Computed values

α-glycine (C2H5O2N) [P21/c] by r2SCAN+D4 → average volume per atom 7.4 A^3/atom [observed: volume = 7.73 Å³/atom (301 K, diffraction)]